DFT-PBEsol gives MnFeRhGe (space group No. 216) (remark: without LO-TO splitting) an ω_max(Γ) of 251 1/cm.

N12 gives ZnSc2GeN4 (space group No. 121) (in the unit cell of ZnGa2GeN4) a Voigt–Reuss–Hill shear modulus of 35.20 GPa, a Hill-averaged Young's modulus of 101.0 GPa, a C11 of 275.6 GPa, a C12 of 251.4 GPa and a C13 of 240.0 GPa.

PET-OMat-S (machine-learned potential) gives K3Ag3SbAs (space group No. 160) (at p = 4.5 GPa) a mean atomic volume of 26.2 Å³/atom.

DFT (r2SCAN) predicts that K2Li4SbAs (space group Pmm2) (+0.75% biaxial strain in the (001) plane) has an onset energy of strong light absorption (abs. coeff. 10/μm) of 2.488 eV, a R(589 nm) of 24.75 %, a n at 589 nm of 2.974, a k (589 nm) of 0.130, a n at 193 nm of 0.897 and a k (193 nm) of 1.505.

DFT-PBEsol predicts that CaCu5-type YCo5 (sheared by +0.75% between the [11-20] and [1-100] axes) has a DOS within ~0.2 eV of EF of 1.574 states/eV per atom, a spin polarization near the Fermi level of -76.48 %, a maximum local spin moment of 1.462 μ_B, a strain energy of 0.108 meV atom⁻¹ and a stress in shear of 0.390 GPa. In the lab, unstrained YCo5 (CaCu5 type, P6/mmm) shows an ordered moment of 1.77 μB (for Co, 2c site, neutron diffraction).

DFT (r2SCAN) gives Fe3GaAl2 (space group No. 123) (remark: doubtful: it relaxed to a cell whose proportions differ from the given one's by over 8%; without LO-TO splitting) an ω_max(Γ) of 369 1/cm.

PET-MAD-S 1.6 (machine-learned potential) predicts that CdHg3PbSe5 (space group No. 44) has a mean atomic volume of 31.4 Å³/atom.

PET-OMat-S (machine-learned potential) predicts that HfMnIr2Co2Ga2 (space group No. 115) has a mean atomic volume of 14.0 Å³/atom.

optB88-vdW predicts that NiCu (space group No. 221) has a magnetic moment of 0.08 μ_B/atom.

WC gives Si4Se5S (space group C2/m) a DOS within ~0.2 eV of EF of 0.252 states/eV per atom.

hybrid DFT (HSE06) gives lanthanum monosilicate (space group No. 15) (biaxially strained by +3% in the (001) plane, cell otherwise fixed) (remark: doubtful) a hole effective mass mh* harmonically averaged over directions of 2.219 m_0.

r2SCAN+rVV10 gives C10H22MnN4O16P4 (space group P-1) a lowest Γ-point phonon frequency excluding acoustic modes (imaginary reported as negative) of 57.45 1/cm.

MACE-MPA-0 (machine-learned potential) gives RuNi3Cu3 (space group No. 107) a formation energy from the elements of 0.12 eV atom⁻¹.

DFT-PBEsol predicts that Lu4FeMg3 (space group No. 123) has a DOS within ~0.2 eV of EF of 0.750 states/eV per atom, a Voigt–Reuss–Hill shear modulus of 30.99 GPa, a Hill-averaged Young's modulus of 78.21 GPa, a C11 of 114.7 GPa, a C12 of 18.99 GPa and a C13 of 40.86 GPa.

SevenNet-0 (machine-learned potential) predicts that Co5Cu3 (space group No. 166) has a lowest Γ-point phonon frequency excluding acoustic modes (imaginary reported as negative) of 99.01 1/cm.

DFT-PBEsol predicts that D019 WIr3 (space group No. 194) (under biaxial strain of -0.8% in the (11-20) plane) has a mean atomic volume of 14.2 Å³/atom. Experiment gives unstrained WIr3 (P63/mmc) a volume of 14.35 Å³/atom (diffraction).

DFT (LDA) gives Ti4N5 (space group No. 87) (sheared by +3.6% between the [110] and [001] axes) a calculated bandgap of 0.00 eV.

WC predicts that cubic perovskite TiLaO3 has a DOS within ~0.2 eV of EF of 0.416 states/eV per atom.

hybrid DFT (HSE06) predicts that LiZrPdIn (space group No. 129) (in the unit cell of LiZrNiIn) has a calculated bandgap of 0.00 eV.

DFT (r2SCAN) gives NaLiCuF6 (space group No. 163) a DOS within ~0.4 eV of EF of 0.314 states/eV per atom, a spin polarization near the Fermi level of 98.05 % and a maximum local spin moment of 0.590 μ_B.

DFT (r2SCAN) predicts that Ba3ZnO4 (space group No. 38) has an electron effective mass of 0.44 m_0.

PET-MAD-S 1.6 (machine-learned potential) gives Sr4Cu4AsPBi2 (space group P-6m2) a Voigt–Reuss–Hill shear modulus of 32.41 GPa, a Hill-averaged Young's modulus of 80.93 GPa, a Poisson's ratio from the Hill-averaged bulk and shear moduli of 0.249, a speed of sound (longitudinal, polycrystalline) of 3.908 km s⁻¹, a transverse sound velocity vt of the polycrystalline aggregate of 2.260 km s⁻¹ and a Debye temperature ΘD from the average sound velocity of 256.8 K.

DFT-PBEsol gives Cr5Ru3 (space group No. 65) (remark: doubtful) a maximum local spin moment of 0.407 μ_B.

CHGNet 0.3.0 (machine-learned potential) predicts that cadmium metavanadate (space group No. 162) has a mean atomic volume of 11.8 Å³/atom. In experiments on CdV2O6 (C2/m), the volume is 12.01 Å³/atom (diffraction).